When wurtzite indium mononitride is calculated with B3LYP, the mean atomic volume is 16 Å³/atom. Experimentally, it has a volume of 15.39 Å³/atom (diffraction). When rhodium monosilicide in No. 14 is calculated with vdW-DF2, the mean atomic volume is 15 Å³/atom. When RhSi (P21/c) is measured, the volume is 13.04 Å³/atom (diffraction). We ran PET-MAD (a learned potential that was trained on r2SCAN), at its own relaxed structure and not DFT's on anglesite (PbSO4) in Pnma and found that its mean atomic volume is 13 Å³/atom. We ran MS2 on Heusler AlTiNi2 and found that its mean atomic volume is 12 Å³/atom.